C4H9B5La2O15 (Cc): calculated and measured properties

Volume. Calculations give 9.82 Å³/atom with r2SCAN+rVV10. Measurements give 10.03 Å³/atom (293 K, diffraction).